compound; space group; case; method; result; observed
Cu2 O4 Si1; P4₂/nnm, no. 134; -; r2SCAN+U+rVV10; "density 4.75 g/cm³; energy above competing phases 102 meV/atom"; -
Ge1 Ir2 O6; P4̄2₁m, no. 113; -; r2SCAN meta-GGA; "density 9.98 g/cm³; cohesive energy 5.13 eV/atom"; -
Ge1 O2; I4₁/amd, no. 141; (101)-oriented surface; r2SCAN meta-GGA; surface energy 0.94 J/m2; -
O2 P2 Sr5; Ima2, no. 46; -; r2SCAN meta-GGA; volume 26.0 Å³/atom; -
Ge3 Hf1; I4/mmm, no. 139; -; r2SCAN meta-GGA; volume 18.1 Å³/atom; -
Mn3 O6 W1; Pc, no. 7; -; r2SCAN+U; volume 11.1 Å³/atom; Mn3 O6 W1 (R-3): volume = 11.96 Å³/atom (diffraction)
Cu2ZnAs2; P-421m; -; r2SCAN+rVV10; net moment 0.00 μB/atom; -
B2 Cr5; C2/c, no. 15; -; r2SCAN meta-GGA; "largest atomic moment 1.16 μB; magnetisation 0.00 T; size of the spin polarisation at Fermi level 0.00 %"; -